## laffittite (AgHgAsS3)
DFT (r2SCAN) results
lattice constant a: 6.701 Å
cell length b: 11.34 Å
cell length c: 7.847 Å
ρ_calc: 5.854 g cm⁻³
average nearest-neighbor distance ⟨dNN⟩: 2.344 Å
angle β between the conventional lattice vectors a and c: 114.1 degrees
expt.: a = 6.643, c = 7.732 Å (X-ray diffraction, on the paper's own axes), density = 6.11 g/cm³ (laffittite)